Q: What does DFT (LDA) give for L12 Mn3Ge (Pm-3m) (+1.6% biaxial strain in the (111) plane)?
A: The average DOS within approximately ±0.2 eV of the Fermi level is 1.398 states/eV per atom, the Fermi-surface average of v$_{F}$ is 1.342 10⁵ m/s, the spin polarization ratio near the Fermi energy is -39.66 % and the maximum site-projected spin moment is 2.226 Bohr magnetons.
In experiments on unstrained Mn3Ge (Pm-3m), the ordered moment is 0.87 μB (powder, for Mn, saturation magnetisation per Mn).

Task: estimate the HSE06+BSE result for the magnesium tin oxide Mg$_{6}$SnO$_{8}$ (Fm$\bar{3}$m, #225) (biaxial ε$_{∥}$ = -1.5%, (001) plane).
Answer: n at 589 nm including e–h interaction 1.832

Q: What does TASK give for O$_{8}$PbS$_{2}$Zn (P$\bar{3}$, #147) (at the lattice parameters of BaZnS$_{2}$O$_{8}$)?
A: The electron effective mass m* is 1.03 m_0.

Q: What does DFT-PBEsol give for ZrAgSn (I4/mmm)?
A: The average DOS within approximately ±0.2 eV of the Fermi level is 0.320 states/eV per atom.

Q: What does DFT-PBEsol give for B$_{2}$CrGaO$_{6}$ (R$\bar{3}$, #148) (uniaxially strained by +2.25% along [0001]) (remark: doubtful)?
A: The electron effective mass m* is 2.75 m_0.

Q: What does DFT (r2SCAN) give for the strontium indium sulfide Sr$_{2}$In$_{2}$S$_{5}$ (Ima2, #46)?
A: The mean atomic volume is 26 Å3/atom.

Task: estimate the hybrid DFT (HSE06) result for intermetallic Pt$_{3}$Pd$_{4}$Sn (C2/m, #12).
Answer: average DOS within approximately ±0.2 eV of the Fermi level 0.613 states/eV per atom

Task: estimate the DFT-PBEsol result for ordered Ga$_{0.125}$Al$_{0.875}$As (Pmm2, #25) (remark: doubtful).
Answer: electron effective mass m* 0.33 m_0